crystal	symmetry	system	theory	remark	result	lab value
MgCu2GeTe4	I-42m	Ag_Cu defect, substitution level 1/10	HSE06	-	calculated maximum bandgap in the neighbourhood of the Fermi energy 0.964 eV; calculated E_LUMO − E_HOMO 0.964 eV	-
β-Al2TiO5	Cmcm	Zr substituting for Ti, 1 in 6	DD-RSH-CAM	-	calculated maximum bandgap in the neighbourhood of the Fermi energy 6.743 eV; calculated E_LUMO − E_HOMO 6.743 eV	-
PtN2O2	R-3m	-	HSE06	-	calculated maximum bandgap in the neighbourhood of the Fermi energy 3.324 eV; calculated E_LUMO − E_HOMO 3.324 eV	-
AcZnPO	R-3m	-	mTASK	-	calculated maximum bandgap in the neighbourhood of the Fermi energy 1.880 eV; calculated E_LUMO − E_HOMO 1.880 eV	-
cubic BaF2	Fm-3m	-	AM05	-	calculated maximum bandgap in the neighbourhood of the Fermi energy 6.870 eV; calculated E_LUMO − E_HOMO 6.870 eV	band gap = 10.59 eV (fluorite, low temperature)
lanthanum bismuth oxide (La3BiO6)	R-3	Sr_La defect, substitution level 1/12	DD-RSH-CAM	-	calculated maximum bandgap in the neighbourhood of the Fermi energy 2.259 eV; calculated E_LUMO − E_HOMO 2.159 eV; net μ_spin per cell 1 μ_B; maximum site-projected spin moment 0.163 μ_B	-
rubidium potassium calcium antimonide (RbKCa2Sb2)	P4mm	neutral V_Rb defect, 24-atom supercell	DD-r2SCANH	-	calculated maximum bandgap in the neighbourhood of the Fermi energy 1.866 eV; calculated E_LUMO − E_HOMO 0.453 eV; net μ_spin per cell 1 μ_B; maximum site-projected spin moment 0.383 μ_B	-
Sn2As2Se5	P-3m1	Al_Sn defect, substitution level 1/8	HSE06	-	calculated maximum bandgap in the neighbourhood of the Fermi energy 0.488 eV; calculated E_LUMO − E_HOMO 0.000 eV	-
scandium indium zinc selenide (ScInZnSe3)	Cmcm	neutral V_In defect, 36-atom supercell	HSE06	-	calculated maximum bandgap in the neighbourhood of the Fermi energy 1.816 eV; calculated E_LUMO − E_HOMO 0.000 eV	-
ordered Cd0.375Zn0.625Se	Pmm2	-	PBE0	-	calculated maximum bandgap in the neighbourhood of the Fermi energy 2.546 eV; calculated E_LUMO − E_HOMO 2.546 eV	-
cesium sodium selenide (CsNaSe)	P4/nmm	neutral Se_i defect, 24-atom supercell	HSE06	-	calculated maximum bandgap in the neighbourhood of the Fermi energy 2.972 eV; calculated E_LUMO − E_HOMO 2.972 eV	-
ordered CaSe0.25Te0.75	Cmmm	P_Te defect (site 2 of 2), P doping level: 16.7%	r2SCAN	-	calculated maximum bandgap in the neighbourhood of the Fermi energy 1.764 eV; calculated E_LUMO − E_HOMO 0.000 eV	-
silver aluminum telluride (AgAlTe2)	I-42d	Ru_Al defect, substitution level 1/10	r2SCAN	-	calculated maximum bandgap in the neighbourhood of the Fermi energy 0.353 eV; calculated E_LUMO − E_HOMO 0.000 eV	undoped AgAlTe2 (I-42d): band gap = 2.3 eV
Cd4SSe3	Pm	-	mBEEF	-	calculated maximum bandgap in the neighbourhood of the Fermi energy 1.385 eV; calculated E_LUMO − E_HOMO 1.385 eV	-
Sn2PtS3Se3	P3m1	-	HSE06+D3(BJ)	-	calculated maximum bandgap in the neighbourhood of the Fermi energy 0.818 eV; calculated E_LUMO − E_HOMO 0.818 eV	-
Ca3ScCoO6	R-3c	-	HSE06	-	calculated maximum bandgap in the neighbourhood of the Fermi energy 4.668 eV; calculated E_LUMO − E_HOMO 4.668 eV	-
InGa3TeSe3	P3m1	Sb_Se defect (site 2 of 3), substitution level 1/12	DSH	-	calculated maximum bandgap in the neighbourhood of the Fermi energy 0.832 eV; calculated E_LUMO − E_HOMO 0.000 eV	-
scandium indium nitride (ScIn2N3)	P-3m1	Hf_Sc defect, substitution level 1/4	HSE06	-	calculated maximum bandgap in the neighbourhood of the Fermi energy 1.951 eV; calculated E_LUMO − E_HOMO 0.000 eV	-
ordered Sc0.5In0.5N	Pmma	-	B3PW91	-	calculated maximum bandgap in the neighbourhood of the Fermi energy 2.317 eV; calculated E_LUMO − E_HOMO 2.317 eV	-
ordered In0.5Al0.5S	Pnma	neutral V_Al defect, 32-atom supercell	r2SCAN+rVV10	-	calculated maximum bandgap in the neighbourhood of the Fermi energy 0.632 eV; calculated E_LUMO − E_HOMO 0.000 eV	-
Ca4OCl6	P63mc	S_O defect, substitution level 1/4	LDA	-	calculated maximum bandgap in the neighbourhood of the Fermi energy 4.286 eV; calculated E_LUMO − E_HOMO 4.286 eV	-
Co3Se4O10Cl2	C2/m	-	HISS	-	calculated maximum bandgap in the neighbourhood of the Fermi energy 5.261 eV; calculated E_LUMO − E_HOMO 5.261 eV; maximum site-projected spin moment 2.719 μ_B	-
tetragonal AgGaS2	-	Zn_Ag defect, Zn doping level: 25%	r2SCAN	-	calculated maximum bandgap in the neighbourhood of the Fermi energy 1.097 eV; calculated E_LUMO − E_HOMO 0.000 eV	undoped AgGaS2 (chalcopyrite, I-42d): band gap = 2.76 eV
In7GaSe6S2	P1	-	HSE06+D3(BJ)	-	calculated maximum bandgap in the neighbourhood of the Fermi energy 1.295 eV; calculated E_LUMO − E_HOMO 1.295 eV	-
Zn3Se2Te	C222	In_Zn defect (next to 3 Se and 1 Te), substitution level 1/12	HSE06	-	calculated maximum bandgap in the neighbourhood of the Fermi energy 1.270 eV; calculated E_LUMO − E_HOMO 0.000 eV	-
In7P4As2Sb	Imm2	Sn_In defect (site 6 of 7), substitution level 1/14	HSE06	-	calculated maximum bandgap in the neighbourhood of the Fermi energy 0.331 eV; calculated E_LUMO − E_HOMO 0.000 eV	-
barium bromide (BaBr2)	P31m	-	r2SCAN	-	calculated maximum bandgap in the neighbourhood of the Fermi energy 4.359 eV; calculated E_LUMO − E_HOMO 4.359 eV	-
CdSnSCl2	Cmcm	Se substituting for Cl, 1 in 12	rVV10	-	calculated maximum bandgap in the neighbourhood of the Fermi energy 1.929 eV; calculated E_LUMO − E_HOMO 0.000 eV	undoped CdSnSCl2 (orthorhombic): band gap = 2.87 eV
Mg2GeO4	Fd-3m	-	r2SCAN+rVV10	-	calculated maximum bandgap in the neighbourhood of the Fermi energy 4.140 eV; calculated E_LUMO − E_HOMO 4.140 eV	Mg2GeO4 (spinel, Fd-3m): optical gap = 5.1 eV (film, spectroscopic ellipsometry)
strontium bismuth hafnium oxide (SrBi2HfO6)	R3	Pb_Bi defect (site 2 of 2), substitution level 1/6	HSE06	-	calculated maximum bandgap in the neighbourhood of the Fermi energy 2.720 eV; calculated E_LUMO − E_HOMO 0.718 eV; net μ_spin per cell 1 μ_B; maximum site-projected spin moment 0.166 μ_B	-
In4PAs2Sb	P-4m2	neutral P vacancy, 32-atom cell	HSE06	-	calculated maximum bandgap in the neighbourhood of the Fermi energy 0.355 eV; calculated E_LUMO − E_HOMO 0.000 eV	-
Mg2Cd3S2Se3	Cm	Cu substituting for Mg (next to 1 S and 3 Se), 1 in 6	DD-RSH-CAM	doubtful: a hybrid seldom loses a moment, so this one has probably kept a false state from its start	calculated maximum bandgap in the neighbourhood of the Fermi energy 1.302 eV; calculated E_LUMO − E_HOMO 0.000 eV; net μ_spin per cell 0.000 μ_B; maximum site-projected spin moment 0.243 μ_B	-